wolframite NiO4W by revPBE+D3 (remark: D3 may have made this false; the highest polar mode's) → TO phonon frequency at Γ 811 cm^-1
211 MAX phase AlCTa2 by B3LYP → bulk modulus 190 GPa; vs observed: bulk modulus 251 GPa (by compression in a diamond-anvil cell)
perovskite F3KNi by r2SCAN+D3 → formation energy -2.66 eV atom⁻¹
CaMgSi [No. 62] by r2SCANh → formation energy -0.51 eV atom⁻¹
Li2MoO4 [R-3] by MS2 → lattice parameter a 14.299 Å, c-axis length 9.521 Å; vs observed: a = 14.318, c = 9.576 Å (150 K, diffraction)
I3KO13V2 [No. 46] by vdW-DF-cx → lattice parameter a 13.809 Å, b lattice parameter 10.158 Å, c-axis length 7.843 Å; vs observed: a = 14.136, b = 10.201, c = 8.064 Å (293 K, diffraction, on the paper's own axes)
monoclinic CaO6Sr2W by optB86b-vdW → formation energy -3.03 eV atom⁻¹
Cs2Ge3Se8Zn [No. 19] by r2SCAN+D4 → mean atomic volume 30.6 Å^3/atom; vs observed: volume 30.14 Å³/atom (293 K, diffraction)
zinc-blende GaSb [F-43m] by RPBE → TO phonon frequency at Γ 203 cm^-1; vs observed: zone-centre TO phonon 231 cm⁻¹ (zincblende, 4 K)
antifluorite K2Se by B3LYP → lattice parameter a 7.783 Å; vs observed: a = 7.692 Å (antifluorite)
Ba4O10Ru3 [No. 64] by r2SCAN meta-GGA (remark: in its own antiferromagnetic order) → net spin moment 0.00 μB/atom
2H-Se2W by optB86b-vdW → mean atomic volume 20.6 Å^3/atom; vs observed: volume 20.15 Å³/atom (diffraction)